Computed values

tetragonal ZnTi₄In₅ (P4/mmm) was studied in PBEsol, where its average volume per atom equals 18.6 Å^3/atom.
Within r²SCAN+D3(BJ), monoclinic C₂I₄O₂Pt₂ (C2/c) (biaxially strained by +0.8% in the (010) plane) is found to have an average volume per atom of 29.1 Å^3/atom.
La2AgN2O (C2/m) was studied in PBEsol, where its average volume per atom equals 16.3 Å^3/atom.
trigonal Ti₂CoPd₂Si₄ (P3̄m1) was studied in LDA, where its average volume per atom equals 14.9 Å^3/atom.
Within r2SCAN, monoclinic In₅AlP₄Sb₂ (Cm) ([010] axis strained uniaxially by -1%) is found to have an average volume per atom of 27.6 Å^3/atom.
Within r2SCAN, tetragonal Y₅LiIn₄ (P4/mmm) (P = 1 GPa) is found to have an average volume per atom of 25.8 Å^3/atom.
rhombohedral CaCrF₆ (R3̄m) was studied in mBEEF, where its average volume per atom equals 11.9 Å^3/atom. Experiment gives CaCrF6 (R-3) a volume of 14.54 Å³/atom (diffraction).
Within PBEsol, SrBi2O6 (P-31m) (at 5 GPa) is found to have an average volume per atom of 15.1 Å^3/atom. Experimentally, SrBi2O6 (P-31m) at ambient pressure has a volume of 15.77 Å³/atom (diffraction).
tetragonal Ca₂Au₄GaGe₃ (P4̄m2) (P = 4 GPa) was studied in r2SCAN, where its average volume per atom equals 19.5 Å^3/atom.
Within LDA, trigonal Ta₂N (P3̄1m) (biaxially strained by +0.75% in the (0001) plane) is found to have an average volume per atom of 13.0 Å^3/atom.
trigonal In₃GaPAs₃ (P3m1) (biaxially strained by +1.5% in the (0001) plane) was studied in MACE-MPA-0+D3(BJ) (machine-learned potential), where its average volume per atom equals 27.2 Å^3/atom.
trigonal KMoOsO₆ (P312) was studied in r2SCAN, where its average volume per atom equals 15.4 Å^3/atom.
tetragonal SmLa₂O₄Cl (P4/mmm) was studied in SOGGA, where its average volume per atom equals 17.9 Å^3/atom.
Within SevenNet-0 (machine-learned potential), tetragonal Co₃Al₂ (P4/mmm) (biaxially strained by +0.5% in the (001) plane) is found to have an average volume per atom of 11.6 Å^3/atom.
Within MACE-MPA-0 (machine-learned potential), tetragonal Co₅Al₄ (I4/mmm) is found to have an average volume per atom of 12.1 Å^3/atom.
trigonal Pd₂AuTe₆ (P3̄1m) (ordered P3̄1m structure with 67% unlike-atom pairs) was studied in r2SCAN, where its average volume per atom equals 25.4 Å^3/atom.
trigonal CaMgAg₂Al₂ (P3̄m1) was studied in PBEsol, where its average volume per atom equals 20.3 Å^3/atom.
Within MACE-MPA-0 (machine-learned potential), monoclinic AgZnNbO₄ (C2) (I4̄ site ordering) is found to have an average volume per atom of 17.5 Å^3/atom.
tetragonal Cd₂Pb₂SnSe₅ (I4/mmm) (P = 4 GPa) was studied in r2SCAN, where its average volume per atom equals 24.9 Å^3/atom.
Within PBEsol, orthorhombic Rb₂TlAs (Amm2) is found to have an average volume per atom of 38.8 Å^3/atom.
rhombohedral AgSb₂Te₄ (R3̄m) was studied in rev-vdW-DF2, where its average volume per atom equals 29.8 Å^3/atom.
Within HSE06+D3(BJ), monoclinic CS₂ (C2/c) is found to have an average volume per atom of 26.3 Å^3/atom.
trigonal BaTiSe₃ (P3m1) was studied in SevenNet-l3i5 (machine-learned potential), where its average volume per atom equals 27.5 Å^3/atom.
tetragonal Au₂CoSn (P4/mmm) was studied in PBEsol, where its average volume per atom equals 17.1 Å^3/atom.